Computed values

crystal	space group	system	lab value	theory	result
WAs₂Te₂	P3m1, no. 156	-	-	r2SCAN+rVV10	formation energy 0.0 eV/atom
BeAlAsTe	P3m1, no. 156	-	-	DFT (r2SCAN)	bulk modulus 66 GPa
Th₂Sn₅N₂	I4/mmm, no. 139	-	-	r2SCAN+rVV10	ρ 8.21 g/cm^3; decomposition energy (negative if stable) 113 meV/atom; cohesive energy Ec 5.23 eV/atom; DOS(EF) 0.43 per eV per atom
Hf3C2N	Immm	spin-orbit: if heavy	-	the Boltzmann equation for a metal (on r2SCAN's electron-phonon coupling, with PBEsol's spin-orbit correction)	phonon-limited electrical resistivity at 300 K 11.54 micro-ohm cm; ρph(300 K) along the best-conducting direction (r2SCAN, SOC-corrected where applicable) 10.67 micro-ohm cm; ρ_max/ρ_min over directions (r2SCAN, SOC-corrected where applicable) 1.16; r2SCAN electron mean free path at 300 K, including any spin-orbit correction 12.5 nm; τ_Drude (300 K, r2SCAN, SOC-corrected where applicable) 12.6 fs; ρ(300 K) for 8 nm × 8 nm wire (r2SCAN, SOC-corrected where applicable) 18.7 micro-ohm cm
fluorite-type thulium dihydride(110) surface	-	-	-	DFT (r2SCAN)	workfunction 2.1 eV
K3Li4Lu7SnO16	R3m	-	-	hybrid DFT (HSE06)	volume 14 Å3/atom
HfNbONS₂	P2₁, no. 4	-	-	HSE06, on the structure from r2SCAN+rVV10, of the electrons alone, at long wavelengths	birefringence at the HSE06 level 0.242; refractive index from the HSE06 hybrid functional 2.944
NiMnIn2O6	P21/c	-	ordered moment 3 μB (for Mn, 1.5 K, neutron powder diffraction)	r2SCAN+U	largest local moment 2.74 Bohr magnetons; Js 0.56 T; energy by which FM order is favored over the best competing order 9 meV per magnetic atom
GeSiBr	P3̄m1, no. 164	temperature: 300, bands: hse06, carriers: electrons, doping: 19	-	strained cells' levels (r2SCAN, without spin-orbit coupling)	conduction-band deformation potential 4.6 eV
Ti₂GeN	P6₃/mmc, no. 194	-	-	DFT (r2SCAN)	bulk modulus 180 GPa
PbTi₂GeO₆	R3, no. 146	-	-	r2SCAN, of the electrons alone, at long wavelengths	optical birefringence 0.227; index of refraction (n) 2.344
Ag₂ZnGeTe₄	Pc, no. 7	temperature: 900, bands: hse06, carriers: holes, doping: 19	-	AMSET without the carriers' screening of phonons (r2SCAN's bands fitted to HSE06's, with spin-orbit coupling)	hole mobility at 900 K (AMSET) 35 cm²/(V s); hole mobility μh at 900 K along the second-highest-mobility axis (AMSET) 33 cm²/(V s); Fröhlich scattering fraction for holes in the impurity-free crystal at 900 K 87 %; polar optical phonon scattering rate of holes in the pure crystal at 900 K 69.5 per ps; μp from AMSET at 900 K and 10¹⁹ holes/cm³ 30 cm²/(V s); hole conductivity σp from AMSET (10¹⁹ holes/cm³, 900 K) 48 S/cm
Pt₃AlO₆	R3m, no. 160	-	-	DFT (r2SCAN)	bulk modulus 72 GPa
CoAlSe3	R3m	-	-	r2SCAN+rVV10	net magnetic moment μ 0.0 μB/atom
ScHfB₄	P6/mmm, no. 191	-	-	DFT (r2SCAN)	formation energy -1.0 eV/atom
TlAuS(101̄) surface	C2/m, no. 12	-	-	DFT (r2SCAN)	ionisation energy 5.0 eV